Simulation summary

At the PBE level, Al<sub>3</sub>YP<sub>4</sub> [Cm] shows a hole mass (harmonic mean over directions) of 1.092 m_e.
At the MACE-MPA-0 (machine-learned potential) level, AlBNP [P3m1] shows a volume of 11.7 Å³ per atom.
According to SevenNet-l3i5 (machine-learned potential), HgZnSeSO8 [Pm] has an energy of formation of -0.93 eV per atom.
At the PBE+D3(BJ) level, YLaGeI<sub>2</sub> [R3m] (remark: without LO-TO splitting) shows a top optical phonon of 200 cm⁻¹.
At the PBEsol level, the (100) surface of W2MoGe2Si4 [Fmm2] (6.9 Å film) shows a surface energy of 2.29 J/m².
According to WC, rhombohedral Bi [R-3m] has a volume of 35.0 Å³ per atom. In experiments on Bi (R-3m), the volume is 35.39 Å³/atom (diffraction).
According to GFN1-xTB (tight binding), ZrSi<sub>3</sub>C<sub>4</sub> [P3m1] has a calculated band gap of 0.83 eV.
At the PBEsol level, AlIn<sub>4</sub>As<sub>3</sub>PSb [P1] shows a volume of 27.5 Å³ per atom.
According to PBEsol, a (11-20) surface slab of AlHf (~8 Å thick, outermost Al replaced by Lu) (remark: doubtful) has a density of states within about 0.2 eV of the Fermi level of 1.027 states/eV per atom.
According to LDA, a Ta<sub>Zr</sub> center in CuZrSi<sub>2</sub> [P4/nmm] (25% Ta doping) has a density of states within about 0.4 eV of the Fermi level of 0.252 states/eV per atom.
At the PBE0@PBE level, an isolated sheet of GeSb<sub>2</sub>SeTe<sub>3</sub> shows a calculated widest gap near the Fermi level of 1.669 eV and a calculated gap between filled and empty levels of 1.669 eV.
According to revPBE, Zr substituting for Sc (site 2 of 2) in LaSc2BiO6 [R3] (25% Zr) has a net spin moment of the cell of 0.990 μB and a largest spin moment on one atom of 0.487 μB.
According to PBEsol, Si5Ge2CSn2 [Imm2] has a volume of 20.8 Å³ per atom.
At the PBE level, the (110) face of beta-tin Si (slab thickness = 10.2 Å) shows a surface energy of 1.14 J/m². Experimentally, Si (Fd-3m) has a surface energy of 1.81 J/m² (single crystal, (110) face, double cantilever beam).
At the PBEsol level, the (111) face of face-centered cubic Ni (slab thickness = 10.0 Å) shows a net moment of 0.68 μB per atom.
At the PW91 level, the (10-10) surface of InGa5P3As3 [P31m] (6.0 Å film) shows a calculated smallest direct gap of 1.393 eV.